First-principles data

TASK run on rhombohedral InGa4AlN6 (R3) finished: calculated widest band gap in the vicinity of the Fermi level = 2.817 eV, calculated E_gap (HOMO-LUMO) = 2.817 eV
DFT (PBEsol) run on rhombohedral Nb2CSb (R-3m), (11-20) face, 6.5 Å thick finished: work function = 4.1 eV
PET-OMat-S (machine-learned potential) run on tetragonal Cs2ThIBr5 (I4mm) finished: highest Gamma-point phonon wavenumber of the calculated cell = 180.6 cm^-1, ΔH_mix relative to Cs2ThI6 (Fm-3m) and Cs2ThBr6 (Fm-3m) = 1.428 meV per atom
r2SCAN+SOC run on Zr5Pb3Te (P63/mcm), neutral Pb vacancy, 36-atom cell, from the pure elements (remark: doubtful: it includes the strain energy of another functional's geometry) finished: formation enthalpy = 3.5 eV
DFT (PBEsol) run on hexagonal YbAuIn (P-62m), (10-10) face, 13.5 Å thick finished: work function = 3.4 eV
DFT (PBEsol) run on tetragonal LaGa3Al (I4mm), (100) face, 11.2 Å thick finished: work function = 3.9 eV
DFT (PBEsol) run on Pb8Se3Te5 (Pmm2) finished: calculated widest band gap in the vicinity of the Fermi level = 0.288 eV, calculated E_gap (HOMO-LUMO) = 0.288 eV
DFT (PBEsol) run on tetragonal LaMnRuP2 (I-4m2), (100) face, 6.0 Å thick (remark: doubtful) finished: average nearest-neighbor distance ⟨dNN⟩ = 2.404 Å, vertical distance between the film's topmost and bottommost nuclei = 4.322 Å, minimum atomic pair distance r_min = 2.212 Å
v2-sregTM run on Bi2AsTe (R-3m), (10-10) surface, 6.5 Å film finished: work function = 4.4 eV
DFT (PBEsol) run on rhombohedral Tl2MnSnCl6 (R-3), (10-10) face, 8.6 Å thick (remark: not the ground state) finished: average nearest-neighbor distance ⟨dNN⟩ = 2.537 Å, vertical distance between the film's topmost and bottommost nuclei = 8.355 Å, minimum atomic pair distance r_min = 2.291 Å
rVV10 run on trigonal NbWV2S8 (P3m1), tantalum atom occupying a niobium lattice site, substituted fraction x = 1/4 finished: density of states within about 0.4 eV of the Fermi energy = 0.409 states/eV per atom, near-EF spin polarization = -21.42 %, net spin magnetic moment per cell = 7.28 Bohr magnetons, maximum site-projected spin moment = 0.837 Bohr magnetons
DFT (PBEsol) run on fct CoPt finished: net magnetic moment μ = 1.1 μ_B/atom [experiment: net moment = 1.2 μB/atom]
r2SCAN meta-GGA run on orthorhombic Ge2N2O (Cmc21), selenium atom occupying a nitrogen lattice site, substituted fraction x = 1/16 (remark: doubtful) finished: substitution energy = 3.3 eV
r2SCAN meta-GGA run on orthorhombic VCr2 (Cmcm) (remark: doubtful: the reference from which the result counts may be unsound) finished: enthalpy of formation = 0.1 eV atom⁻¹
HSE06 hybrid DFT run on rhombohedral Y8GaTe4S3 (R-3m), neutral vacancy on the yttrium sublattice (3-fold site), cell size N_atoms = 32 finished: density of states within about 0.4 eV of the Fermi energy = 0.311 states/eV per atom
MS1 run on trigonal Pb2SnSTe2 (P3m1), (11-20) face, 4.4 Å thick finished: conduction band minimum below the vacuum level = 3.4 eV